Crystal  Symmetry  Theory  Volume [Å³ per atom]  expt.
D022 VNi3  I4/mmm  DFT (PBEsol)  10.8  volume = 11.31 Å³/atom (diffraction)